BiMgAu [R-3m]; MS-PBEl (remark: doubtful: it includes the strain energy of another functional's geometry); formation energy from the elements: -0.4 eV atom⁻¹
GaInLi2S4 [I-4]; PBEsol (remark: without LO-TO splitting); maximum zone-center phonon frequency (no LO-TO splitting): 391 cm-1
Ag3Zn3Pt2La4 [Fmm2]; PBEsol; formation energy from the elements: -0.6 eV atom⁻¹
V3TaSi2C2 [P3m1]; HSE06; electronic density of states near the Fermi level (within about 0.2 eV): 0.239 states/eV per atom
ZnScAsO [P4/nmm]; LAK (remark: doubtful: it includes the strain energy of another functional's geometry); formation energy from the elements: -1.8 eV atom⁻¹
MgCsCl3 [Pm-3m], at the lattice parameters of CsCdCl3; HSE06; theoretical smallest valence-to-conduction band gap at the same k-point: 5.126 eV [observed: unstrained MgCsCl3 (P63/mmc): band gap 8.5 eV]
Sn4Al4Sc3Y [Cm]; PBEsol; bulk modulus B: 75 GPa
SnAgAu [Imm2]; LDA; formation energy from the elements: -0.1 eV atom⁻¹